Calculated properties

At the GGA-PBEsol level, the monoclinic Rh4CoNi5 (100) surface (C2/m, No. 12) (thickness t = 19.1 Å) shows a net magnetic moment μ of 0.70 Bohr magnetons per atom.
According to r²SCAN, tetragonal In2TiFCl4 (P4/mmm, No. 123) has a net magnetic moment μ of 0.12 Bohr magnetons per atom.
At the HSE level, tetragonal Fe8Sn (I4/mmm, No. 139) shows a net magnetic moment μ of 2.45 Bohr magnetons per atom.
At the HSE level, the (11-20) surface of Co2AgCu (R3m) (7.8 Å film) (remark: doubtful: the run may have ended in a false, metastable or unconverged electronic or spin state) shows a net magnetic moment μ of 1.00 Bohr magnetons per atom.
Measurements on Mn2FeGa (tetragonal Heusler (D0_22-type), I4/mmm) find a saturation moment per atom of 0.1775 μB (5 K, magnetometry). At the HSE12 level, cubic Mn2FeGa (Fm-3m, No. 225) shows a net magnetic moment μ of 2.36 Bohr magnetons per atom.
At the mBEEF level, hexagonal HoFe3BC (P6_3/mmc, No. 194) shows a net magnetic moment μ of 1.15 Bohr magnetons per atom.
At the GGA-PBEsol level, orthorhombic Mn5Ge (Cmmm, No. 65) (remark: doubtful) shows a net magnetic moment μ of 0.52 Bohr magnetons per atom.
According to HISS, a (10-10) film of CsVMo2O8 (about 15 Å thick, with W for the outermost Mo) has a net magnetic moment μ of 0.17 Bohr magnetons per atom.
According to r²SCAN, the (100) surface of HfCo2Ga5 (I4/mmm) (9.8 Å film) has a net magnetic moment μ of 0.11 Bohr magnetons per atom.
At the r²SCAN level, the tetragonal TiFe2Al5 (100) surface (I4/mmm, No. 139) (thickness t = 7.8 Å) shows a net magnetic moment μ of 0.67 Bohr magnetons per atom.
At the HSE06+D3(BJ) level, triclinic HfZrVTe4Se2 (P1, No. 1) shows a net magnetic moment μ of 0.17 Bohr magnetons per atom.
According to GGA-PBEsol, the trigonal CoAuCu4Sn6 (10-10) surface (P-3m1, No. 164) (thickness t = 3.5 Å) has a net magnetic moment μ of 0.08 Bohr magnetons per atom.